PET-OMat-S (machine-learned potential) predicts that In$_2$Al$_2$N$_3$Sb (Pm, no. 6) (under biaxial strain of +3% in the (100) plane, other dimensions fixed) (remark: without LO-TO splitting) has a highest-frequency Γ mode without LO–TO splitting of 654 1/cm.
LDA gives low-pressure Mg$_3$BN$_3$ a formation energy per atom of -1.1 eV per atom.
GGA-PBEsol predicts that Li3H3I2ClBr3 (Cm) (remark: doubtful) has a directionally averaged hole effective mass (harmonic mean) of 2.542 m0.
MS-PBEl predicts that CaSiN$_2$ (Cmce, no. 64) has a volume of 13 Å³ per atom. When CaSiN2 (Pbca) is measured, the volume is 12.11 Å³/atom (150 K, diffraction).